{"compound": "HfZr2TiN2", "space_group": "Amm2", "method": "GGA-PBEsol", "remark": "without LO-TO splitting", "highest zone-center phonon frequency [cm⁻¹]": 573}
{"compound": "3R-MoSSe", "space_group": "R3m", "system": "+0.75% biaxial strain in the (0001) plane", "method": "vdW-DF", "theoretical band gap [eV]": 0.7, "lab value": "MoSSe (P3m1): optical gap = 1.68 eV (film, 1 layer, photoluminescence)"}
{"compound": "Cu₂InBSe₄", "space_group": "I4̄", "method": "GGA-PBEsol", "density [g/cm³]": 5.844, "mean distance to the nearest neighbour [Å]": 2.229, "lattice constant a [Å]": 5.465, "lattice constant c [Å]": 10.82, "mean distance from the B site to its 4 nearest neighbours [Å]": 2.086}
{"compound": "Cu₂Ga₃", "space_group": "P3̄m1", "method": "RPA@r²SCAN", "formation energy [eV per atom]": -0.1}
{"compound": "LuAlO₃ (LuAP)", "space_group": "R3c", "method": "r²SCAN", "formation energy [eV per atom]": -3.6}
{"compound": "CaFeOTe", "space_group": "P2₁/m", "system": "with the lattice vectors of CaFeOSe", "method": "PBE0", "net magnetic moment [μB per atom]": 0.0}
{"compound": "Ta₁₀AgAu", "space_group": "C2/m", "method": "r²SCAN", "volume [Å³ per atom]": 18}
{"compound": "GeCO₂Cl", "space_group": "C2/m", "method": "r²SCAN", "lowest optical phonon at the zone centre (negative if imaginary) [cm⁻¹]": 43.73, "mean electronic relative permittivity": 3.124, "long-wavelength refractive index (mean over directions)": 1.767}
{"compound": "YAl₂ (yttrium dialuminide)", "space_group": "P6/mmm", "system": "-2% (0001) biaxial strain", "method": "HSE", "lowest optical phonon at the zone centre (negative if imaginary) [cm⁻¹]": 154.1}
{"compound": "perovskite Ti₃AlC", "system": "+0.75% [110] uniaxial strain", "method": "SevenNet-l3i5 (machine-learned potential)", "lowest optical phonon at the zone centre (negative if imaginary) [cm⁻¹]": 172.0}
{"compound": "Pb5S4Se", "space_group": "R-3m", "method": "HISS+SOC", "remark": "doubtful", "hole mass (harmonic mean over directions) [m_e]": 0.079}
{"compound": "Ce2Ru2Zn", "space_group": "Immm", "method": "r²SCAN", "lowest optical phonon at the zone centre (negative if imaginary) [cm⁻¹]": 38.62}
{"compound": "Hf₂NbRh₆Zn₃", "space_group": "Immm", "method": "GGA-PBEsol", "mean distance from Nb to its 8 nearest neighbours [Å]": 2.643}
{"compound": "PtGe2", "space_group": "Pnnm", "system": "+3.6% uniaxial strain along [001]", "method": "GGA-PBEsol", "lowest optical phonon at the zone centre (negative if imaginary) [cm⁻¹]": 73.90}
{"compound": "BaSrCd₂O₂S₂", "space_group": "P3m1", "method": "MACE-MPA-0 (machine-learned potential)", "elastic constant C44 [GPa]": 18.95, "Poisson's ratio (Hill average)": 0.329, "longitudinal speed of sound in a polycrystal [km/s]": 3.926, "transverse speed of sound in a polycrystal [km/s]": 1.981, "elastic Debye temperature [K]": 231.2}
{"compound": "TaNbMo6", "space_group": "P4/mmm", "method": "GGA-PBEsol", "bulk modulus [GPa]": 260}
{"compound": "ZnGaSbS", "space_group": "Cm", "method": "r²SCAN+D3(BJ)-ATM", "volume [Å³ per atom]": 24}
{"compound": "Fr₂NaAlF₆", "space_group": "Fm3̄m", "method": "PET-MAD-S 1.6 (machine-learned potential)", "formation energy [eV per atom]": -3.4}
{"compound": "PdGeS₄", "space_group": "P2/m", "method": "rVV10", "shear modulus (Hill average) [GPa]": 23.29, "Young's modulus (Hill average) [GPa]": 58.86, "Poisson's ratio (Hill average)": 0.264}
{"compound": "Sn9Si", "space_group": "R3m", "method": "BLYP", "density of states within about 0.2 eV of the Fermi level [states/eV per atom]": 0.074}
{"compound": "Hf₃TiPd₂", "space_group": "P4mm", "system": "-1.6% (001) biaxial strain", "method": "HSE", "theoretical band gap [eV]": 0.0}
{"compound": "CuNbO3", "space_group": "C2/m", "system": "+3% biaxial strain in the (100) plane", "method": "r²SCAN+D3(BJ)-ATM", "remark": "without LO-TO splitting", "highest zone-center phonon frequency [cm⁻¹]": 885}
{"compound": "VNO₂F₆", "space_group": "Cmmm", "system": "under 3 GPa", "method": "r²SCAN+D3(BJ)", "theoretical band gap [eV]": 3.5}
{"compound": "CdZn₃S₃Te", "space_group": "P3m1", "system": "+0.75% [11̄00] uniaxial strain", "method": "r²SCAN", "energy relative to the unstrained cell [meV/atom]": 0.291, "uniaxial stress, positive in tension [GPa]": 0.535}
{"compound": "Ca₂Pd₃Sn₂", "space_group": "R3m", "method": "DFT-LDA", "formation energy [eV per atom]": -0.7}
{"compound": "CsTlIn₂I₄", "space_group": "P2/m", "system": "-0.5% [010] uniaxial strain", "method": "r²SCAN", "remark": "without LO-TO splitting", "highest zone-center phonon frequency [cm⁻¹]": 77}
{"compound": "half-Heusler ScPdSb", "method": "vdW-DF-C09", "volume [Å³ per atom]": 21}
{"compound": "HfNbC₂", "space_group": "R3̄m", "system": "+1% (112̄0) biaxial strain", "method": "r²SCAN", "mean Fermi velocity [10⁵ m/s]": 6.525, "Drude plasma energy (mean over directions) [eV]": 5.829, "resistivity times mean free path, ρλ (mean over directions) [10⁻¹⁶ Ω m²]": 10.43, "energy relative to the unstrained cell [meV/atom]": 4.402, "mean in-plane stress, positive in tension [GPa]": 5.912}
{"compound": "GdCuO₂", "space_group": "P6₃/mmc", "method": "GGA-PBEsol", "bulk modulus [GPa]": 123}
{"compound": "WAl4", "space_group": "I4/m", "method": "HISS+SOC", "density of states within about 0.2 eV of the Fermi level [states/eV per atom]": 0.343}
{"compound": "ZrRuI6", "space_group": "P31m", "method": "DFT-LDA", "remark": "doubtful", "hole mass (harmonic mean over directions) [m_e]": 6.513}
{"compound": "Y₂Cu₂Sn₂Se₅S", "space_group": "P1", "method": "GGA-PBEsol", "formation energy [eV per atom]": -1.0}